Simulation summary

CoCu2 (space group I4/mmm) by r²SCAN → magnetic moment 0.57 μB per atom
orthorhombic VCuO₄ (space group Imma, No. 74), Cr_{V} defect, doped with 25% chromium by rev-vdW-DF2 → N(E) within ~0.4 eV of E_F 0.347 states/eV per atom, degree of spin polarisation around E_F 8.63 %, net spin magnetic moment per cell 0.877 μB, largest atomic spin magnetic moment 0.205 μB
sinoite (disilicon dinitride oxide), V_{N}× defect, 30-atom cell, μ_i = μ_i(pure element) by PBE+D3 (remark: doubtful: it includes the strain energy of another functional's geometry) → defect formation enthalpy ΔH_f 5.60 eV
rhombohedral Ti₄CN₃ (space group R3̄m, No. 166) by GGA-PBEsol → N(E) within ~0.4 eV of E_F 0.371 states/eV per atom
monoclinic Ta₂NbGe₃Si₃ (space group C2, No. 5) by PET-OMat-S (machine-learned potential) → cell volume per atom 15.6 Å³ per atom
orthorhombic LaYRe₄Si₂C₂ (space group Amm2, No. 38) by revTPSS → N(E) within ~0.4 eV of E_F 0.518 states/eV per atom
rhombohedral CdPSe₃ (space group R3̄, No. 148), 2D form, 2 layers thick by HSE → calculated E_g^dir 2.466 eV
sillimanite (Al₂SiO₅) (space group Pnma, No. 62), Cr_{Si} defect, 1 of 4 replaced by r²SCAN → calculated widest band gap in the vicinity of the Fermi level 1.970 eV, calculated HOMO-LUMO gap 1.970 eV [measured: undoped Al2SiO5 (Pnma): band gap = 9.1 eV (single crystal, XPS valence edge plus core-level electron energy loss onset)]
GaAlPSb (space group R3m), (11-20) surface, 6.1 Å film by GGA-PBEsol → ionisation energy 5.05 eV
rhombohedral SrAg₄AsSb (space group R3m, No. 160), V_{Ag}× defect (6-fold site), 28-atom cell, μ_i = μ_i(pure element) by MACE-MPA-0 (machine-learned potential) → defect formation enthalpy ΔH_f 0.11 eV
(100)-oriented tetragonal MnSnGe surface (space group P4/nmm, No. 129), film thickness 10.8 Å by WC (remark: not the ground state) → magnetic moment 0.97 μB per atom
spherocobaltite (cobalt(II) carbonate) by GGA-PBE → calculated widest band gap in the vicinity of the Fermi level 0.973 eV, calculated HOMO-LUMO gap 0.507 eV